DFT-LDA gives orthorhombic CuLiO<sub>4</sub>V (Imma, orthorhombic) (-3% (010) biaxial strain) (remark: doubtful: the cell isn't fully relaxed) a largest on-site spin moment of 0.003 μ_B, an E<sub>strain</sub> of 10.15 meV/atom and a mean biaxial stress (tension positive) of -6.452 GPa. As measured, unstrained CuLiO4V (orthorhombically distorted inverse spinel, Imma) has an ordered moment of 0.31 μB (single crystal, for Cu, elastic neutron diffraction).
PBE0 gives wurtzite AlSb (P6<sub>3</sub>mc, hexagonal) (+1.5% (0001) biaxial strain) a calculated bandgap of 1.99 eV. In the lab, unstrained AlSb (F-43m) shows a band gap of 1.6 eV.
GGA-PBE gives a two-dimensional structure of CdCl<sub>4</sub>Ni an electron affinity χ of 5.38 eV.
PET-OMat-S (machine-learned potential) gives rhombohedral HfSi<sub>2</sub>Ti (R-3m, rhombohedral) an E<sub>f</sub> of -0.49 eV per atom.